Simulation summary

| formula | symmetry | case | theory | calculated band gap E_g [eV] | experiment |
|---|---|---|---|---|---|
| Hf₂Ti₃NbN₆ | P-3m1, trigonal | - | HSE06 | 0.00 | - |
| Na3Li2InO4 | C2 | - | vdW-DF-cx | 1.15 | - |
| Ba3PCl3 | Pm-3m | on the lattice of Sr3PCl3 | HSE06 | 0.89 | - |
| 3R-copper(I) gallium oxide | - | - | HSE06 | 2.42 | band gap 2.55 eV (powder, optical absorption) |